| Formula | Space group | System | Functional | Remark | Result | lab value |
|---|---|---|---|---|---|---|
| HfTiSi4 | Amm2 | +1.5% uniaxial strain along [100], other dimensions held | revPBE | - | density of states N(E) averaged over approximately EF ± 0.2 eV 0.249 states/eV per atom; E(ε) − E(0) 2.846 meV per atom; tension-positive uniaxial stress 3.981 GPa | - |
| ordered GaAs0.5Sb0.5 | #160 | in the unit cell of Al2AsSb | GGA-PBEsol | - | mean nearest-neighbour distance 2.525 angstrom; ⟨dNN⟩ (Ga site, 4-fold coordination) 2.565 angstrom | - |
| Na2PdAgF6 | #225 | - | GGA-PBEsol | - | density of states N(E) averaged over approximately EF ± 0.2 eV 0.356 states/eV per atom | - |
| CoAsP | #4 | biaxially strained by -3.6% in the (001) plane | GW (G₀W₀@PBE) | - | calculated smallest direct gap 1.016 eV | - |
| ordered Ga0.5Sc0.25In0.25N | #160 | - | PET-MAD-S 1.6+D3(BJ) (machine-learned potential) | - | cell volume per atom 11 Å³/atom | - |
| ordered In0.25Ga0.75S | #156 | biaxially strained by +2% in the (0001) plane | GW (G₀W₀@PBE) | - | calculated band gap 1.9 eV | - |
| Ag3IBr2 | #164 | - | GGA-PBE | - | formation energy from the elements -0.3 eV atom⁻¹ | - |
| AlB2P3 | P3m1 | - | GGA-PBE | doubtful: the gap is so narrow that the bands may be inverted | hole eff. mass (directional harmonic avg.) 0.363 m₀ | - |
| CdInS2Cl | #10 | - | r2SCAN meta-GGA | - | formation energy from the elements -0.8 eV atom⁻¹ | - |
| CoWP | #62 | under uniaxial strain of +3% in the [010] direction | r2SCAN meta-GGA | - | density of states N(E) averaged over approximately EF ± 0.4 eV 0.577 states/eV per atom | - |
| Bi2O2Se | I4/mmm | -0.8% biaxial strain in the (001) plane | MACE-MPA-0 (machine-learned potential) | - | cell volume per atom 19 Å³/atom | unstrained Bi2O2Se (I4/mmm): volume = 18.49 Å³/atom (diffraction) |
| Ta10Ge3Si3 | Fmm2 | +1% uniaxial strain along [100] | GGA-PBE | - | density of states N(E) averaged over approximately EF ± 0.4 eV 0.384 states/eV per atom; E(ε) − E(0) 1.337 meV per atom; tension-positive uniaxial stress 2.777 GPa | - |
| SnGe2Te3 | #123 | under 6 GPa | r2SCAN meta-GGA | - | ΔV/V0 -9.529 % | - |
| WVO4 | #13 | - | GGA-PBE | - | ⟨dNN⟩ (V site, 6-fold coordination) 2.042 angstrom | - |
| ordered Sn0.125Ge0.125Si0.75 | #111 | - | GGA-PBEsol | doubtful: the gap is so narrow that the bands may be crossed or inverted | calculated band gap 0.0 eV | - |
| KLaHfPbO6 | #216 | - | WC | doubtful | hole eff. mass (directional harmonic avg.) 1.414 m₀ | - |
| MnPtIn | #194 | - | r2SCAN meta-GGA | - | density of states N(E) averaged over approximately EF ± 0.2 eV 0.320 states/eV per atom; near-EF spin polarization -7.40 %; largest local magnetic moment (spin contribution) 4.122 μ_B | - |
| W2MoS3Se3 | Cm | +1.5% biaxial strain in the (001) plane | optB88-vdW | - | cell volume per atom 20 Å³/atom | - |
| FePd | #166 | - | vdW-DF-C09 | - | net magnetic moment μ 1.6 μB per atom | FePd (disordered fcc, Fm-3m): saturation moment per atom = 1.5 μB (298 K, atomically disordered) |
| ordered WSe1.5S0.5 | - | freestanding sheet | GFN1-xTB (tight binding) | - | hole eff. mass (directional harmonic avg.) 0.774 m₀ | - |
| Sr2CrTiO6 | #225 | - | r2SCAN meta-GGA | - | density of states N(E) averaged over approximately EF ± 0.2 eV 0.365 states/eV per atom; near-EF spin polarization 100 %; largest local magnetic moment (spin contribution) 2.047 μ_B | - |
| AlBNP | #156 | - | PET-OMat-S (machine-learned potential) | - | G_VRH 102.6 GPa; modulus of elasticity (Hill average) 252.1 GPa; C11 333.6 GPa; C12 71.11 GPa; C13 50.02 GPa; C33 383.1 GPa | - |
| ordered NiGe0.5Si0.5 | #11 | biaxially strained by -1.2% in the (001) plane | GGA-PBEsol | - | density of states N(E) averaged over approximately EF ± 0.2 eV 0.281 states/eV per atom; E(ε) − E(0) 3.380 meV per atom; mean in-plane stress σ∥ (positive = tensile) -3.535 GPa | - |
| LiAuCl2 | #156 | - | GGA-PBE | - | wavenumber of the lowest-lying optical phonon at the Brillouin zone centre (negative if imaginary) -78.53 cm^-1 | - |